Simulation summary

PBEsol run on ε-HfH2 (I4/mmm) finished: unit-cell edge length a = 3.466 Å, c = 4.228 Å, crystallographic density D_x = 11.80 g/cm3, ⟨d_NN⟩ = 2.030 Å, Hf–neighbour distance averaged over the 8 closest atoms = 2.030 Å [expt.: a = 3.478, c = 4.361 Å (diffraction), density 11.4 g/cm³]
PBEsol run on V2AlC MAX phase (P63/mmc), at 12 GPa finished: unit-cell edge length a = 2.823 Å, c = 12.79 Å, crystallographic density D_x = 5.301 g/cm3, ⟨d_NN⟩ = 2.141 Å, distance from vanadium to the closest atom in its first coordination shell = 1.973 Å, distance from V to its farthest first-shell neighbor = 1.973 Å [expt.: V2AlC (211 MAX phase, P63/mmc) at ambient pressure: density 4.82 g/cm³ (theoretical density from lattice parameters); V2AlC (P63/mmc) at ambient pressure: a = 2.918 Å (powder, X-ray diffraction)]
PBEsol run on CaF2 (Fm-3m) finished: unit-cell edge length a = 5.425 Å, crystallographic density D_x = 3.248 g/cm3, ⟨d_NN⟩ = 2.349 Å, distance from calcium to the closest atom in its first coordination shell = 2.349 Å, distance from Ca to its farthest first-shell neighbor = 2.349 Å [expt.: a = 5.463 Å, density 3.18 g/cm³ (cubic, 293 K)]
PBEsol run on AlBP2 (R3m), biaxially strained by -0.5% in the (11-20) plane finished: unit-cell edge length a = 3.493 Å, c = 17.75 Å, crystallographic density D_x = 2.639 g/cm3, ⟨d_NN⟩ = 2.068 Å, distance from boron to the closest atom in its first coordination shell = 1.959 Å, distance from B to its farthest first-shell neighbor = 2.110 Å
PBEsol run on alpha-Sn, biaxially strained by -1.2% in the (111) plane finished: unit-cell edge length a = 6.507 Å, crystallographic density D_x = 5.724 g/cm3, ⟨d_NN⟩ = 2.815 Å, distance from tin to the closest atom in its first coordination shell = 2.815 Å, distance from Sn to its farthest first-shell neighbor = 2.828 Å, strain perpendicular to the (111) plane = 0.869 % [expt.: unstrained Sn (grey, Fd-3m): a = 6.49 Å (293 K), density 5770 kg/m³ (298 K)]
PBEsol run on fcc La finished: unit-cell edge length a = 5.135 Å, crystallographic density D_x = 6.814 g/cm3, ⟨d_NN⟩ = 3.631 Å, La–neighbour distance averaged over the 12 closest atoms = 3.631 Å [expt.: a = 5.305 Å (fcc, polycrystal, 293 K, X-ray diffraction), density 6.15 g/cm³ (fcc, 293 K)]
PBEsol run on InSc2N3 (I4/mmm), ε_[001] = +2.4%, uniaxial finished: unit-cell edge length a = 3.178 Å, c = 13.99 Å, crystallographic density D_x = 5.799 g/cm3, ⟨d_NN⟩ = 2.232 Å, distance from scandium to the closest atom in its first coordination shell = 2.225 Å, distance from Sc to its farthest first-shell neighbor = 2.362 Å
PBEsol run on ZnHgBeTe3 (P3m1) finished: unit-cell edge length a = 4.279 Å, c = 10.61 Å, crystallographic density D_x = 6.491 g/cm3, ⟨d_NN⟩ = 2.564 Å
PBEsol run on m-NbLaO4, P = 12 GPa finished: unit-cell edge length a = 7.060 Å, cell length b = 10.97 Å, c = 5.043 Å, crystallographic density D_x = 6.527 g/cm3, ⟨d_NN⟩ = 1.959 Å, distance from lanthanum to the closest atom in its first coordination shell = 2.367 Å [expt.: NbLaO4 (C2/c): a = 7.358, b = 11.538, c = 5.213 Å (single crystal, single-crystal X-ray diffraction, on the paper's own axes); NbLaO4 (monoclinic, C2/c) at ambient pressure: density 5.906 g/cm³ (powder, X-ray density, XRD unit cell)]
PBEsol run on rosiaite (PbSb2O6), P = 12 GPa finished: unit-cell edge length a = 5.270 Å, c = 4.942 Å, crystallographic density D_x = 7.638 g/cm3, ⟨d_NN⟩ = 2.033 Å, distance from lead to the closest atom in its first coordination shell = 2.431 Å, distance from Pb to its farthest first-shell neighbor = 2.431 Å [expt.: PbSb2O6 (P-31m) at ambient pressure: a = 5.301, c = 5.379 Å (diffraction)]
r2SCAN run on Pt finished: unit-cell edge length a = 3.944 Å, crystallographic density D_x = 21.12 g/cm3, ⟨d_NN⟩ = 2.789 Å, Pt–neighbour distance averaged over the 12 closest atoms = 2.789 Å [expt.: a = 3.92 Å (cubic), density 21450 kg/m³ (cubic, 293 K)]
PBEsol run on AlGaN2 (R-3m) finished: unit-cell edge length a = 2.924 Å, c = 28.68 Å, crystallographic density D_x = 5.852 g/cm3, ⟨d_NN⟩ = 2.058 Å
PBEsol run on delafossite CuGaO2 (R-3m), +2% biaxial strain in the (0001) plane finished: unit-cell edge length a = 3.033 Å, c = 17.00 Å, crystallographic density D_x = 6.080 g/cm3, ⟨d_NN⟩ = 1.884 Å, distance from oxygen to the closest atom in its first coordination shell = 1.842 Å, distance from O to its farthest first-shell neighbor = 2.012 Å [expt.: unstrained CuGaO2 (R-3m): density 6.034 g/cm³ (X-ray); unstrained CuGaO2 (delafossite, R-3m): a = 2.977, c = 17.171 Å]
r2SCAN run on CaCN2 (R-3m), biaxially strained by +0.8% in the (0001) plane finished: unit-cell edge length a = 3.718 Å, c = 14.77 Å, crystallographic density D_x = 2.257 g/cm3, ⟨d_NN⟩ = 1.542 Å, distance from calcium to the closest atom in its first coordination shell = 2.474 Å, distance from Ca to its farthest first-shell neighbor = 2.474 Å [expt.: unstrained CaCN2 (R-3m): a = 3.701, c = 14.714 Å (diffraction), density 2.29 g/cm³ (given as specific gravity)]
PBEsol run on ScAg4 (I4/m) finished: unit-cell edge length a = 6.524 Å, c = 4.035 Å, crystallographic density D_x = 9.212 g/cm3, ⟨d_NN⟩ = 2.881 Å [expt.: a = 6.574, c = 4.069 Å (diffraction)]
PBEsol run on 3C-SiC, ε_[111] = +3%, uniaxial finished: unit-cell edge length a = 4.393 Å, crystallographic density D_x = 3.144 g/cm3, ⟨d_NN⟩ = 1.893 Å, distance from silicon to the closest atom in its first coordination shell = 1.893 Å, distance from Si to its farthest first-shell neighbor = 1.929 Å, avg. transverse strain ε_T = -0.254 % [expt.: unstrained SiC (β (cubic), F-43m): a = 4.349 Å; unstrained SiC (β, F-43m): density 3.16 g/cm³]
PBEsol run on CrB-type CaSi (Cmcm) finished: unit-cell edge length a = 4.471 Å, cell length b = 10.65 Å, c = 3.864 Å, crystallographic density D_x = 2.459 g/cm3, ⟨d_NN⟩ = 2.739 Å [expt.: a = 4.59, b = 10.795, c = 3.91 Å (diffraction, on the paper's own axes), density 2.32 g/cm³ (orthorhombic)]
PBEsol run on LiH (Fm-3m), at 5 GPa finished: unit-cell edge length a = 3.830 Å, crystallographic density D_x = 0.939 g/cm3, ⟨d_NN⟩ = 1.915 Å, distance from hydrogen to the closest atom in its first coordination shell = 1.915 Å, distance from H to its farthest first-shell neighbor = 1.915 Å, (V − V_0)/V_0 = -10.38 % [expt.: LiH (Fm-3m) at ambient pressure: a = 4.1 Å; LiH (rock-salt, Fm-3m) at ambient pressure: density 0.8 g/cm³]
PBEsol run on B20 AlPt (P213) finished: unit-cell edge length a = 4.868 Å, crystallographic density D_x = 12.78 g/cm3, ⟨d_NN⟩ = 2.596 Å, distance from platinum to the closest atom in its first coordination shell = 2.596 Å, distance from Pt to its farthest first-shell neighbor = 2.613 Å [expt.: a = 4.864 Å (cubic chiral B20 (FeSi type), 300 K, powder XRD), density 12.8 g/cm³ (X-ray)]
PBEsol run on rutile SnO2 finished: unit-cell edge length a = 4.773 Å, c = 3.217 Å, crystallographic density D_x = 6.830 g/cm3, ⟨d_NN⟩ = 2.067 Å, distance from oxygen to the closest atom in its first coordination shell = 2.067 Å, distance from O to its farthest first-shell neighbor = 2.073 Å [expt.: a = 4.742, c = 3.189 Å (tetragonal, powder, XRD Rietveld refinement), density 6.95 g/cm³ (298 K)]
r2SCAN run on AlBNAs (R3m), biaxially strained by +1.6% in the (10-10) plane finished: unit-cell edge length a = 3.249 Å, c = 16.51 Å, crystallographic density D_x = 4.137 g/cm3, ⟨d_NN⟩ = 1.804 Å, distance from arsenic to the closest atom in its first coordination shell = 2.049 Å, distance from As to its farthest first-shell neighbor = 2.065 Å
PBEsol run on CdZnSe2 (P-4m2) finished: unit-cell edge length a = 4.125 Å, c = 5.919 Å, crystallographic density D_x = 5.536 g/cm3, ⟨d_NN⟩ = 2.500 Å
PBEsol run on rock-salt PbSe (Fm-3m) finished: unit-cell edge length a = 6.104 Å, crystallographic density D_x = 8.359 g/cm3, ⟨d_NN⟩ = 3.052 Å, distance from selenium to the closest atom in its first coordination shell = 3.052 Å, distance from Se to its farthest first-shell neighbor = 3.052 Å [expt.: a = 6.124 Å (298 K), density 8.26 g/cm³ (rock salt)]
r2SCAN run on Sm-type Li (remark: doubtful) finished: unit-cell edge length a = 3.084 Å, ⟨d_NN⟩ = 3.084 Å, distance from lithium to the closest atom in its first coordination shell = 3.084 Å [expt.: a = 3.101, c = 22.765 Å (9-layer polytype, polycrystal, 20 K, neutron powder diffraction by Berliner et al.)]